InNbSc [I4mm]
functional: PBEsol+DMFT
largest lasting moment of a d shell in the paramagnet: 0.282 μB
largest instantaneous moment of a d shell: 1.839 μB
mass enhancement of the quasiparticles: 1.176

InPd₇ [I4/mmm], under uniaxial strain of +2% in the [100] direction
functional: r²SCAN
lowest optical phonon at the zone centre (negative if imaginary): 90.57 cm⁻¹

ZnV2O6 [Amm2], -1% biaxial strain in the (001) plane
functional: GGA-PBEsol
remark: without LO-TO splitting
highest zone-center phonon frequency: 1061 cm⁻¹
expt.: unstrained ZnV2O6 (C2/m): highest zone-centre phonon = 914 cm⁻¹ (powder, Raman)

ZnCuIr₂ [P4mm], +1.5% uniaxial deformation along [100], cell otherwise fixed
functional: r2SCAN+rVV10
density of states within about 0.2 eV of the Fermi level: 0.712 states/eV per atom
mean Fermi velocity: 3.664 10⁵ m/s
energy relative to the unstrained cell: 3.954 meV/atom
uniaxial stress, positive in tension: 6.040 GPa